C5HBrClN3S (P21/c): calculated and measured properties

### Volume
| source | value | notes |
|---|---|---|
| r2SCAN+rVV10 | 14.93 Å³/atom | calculated |
| expt. | 15.42 Å³/atom | 200 K, diffraction |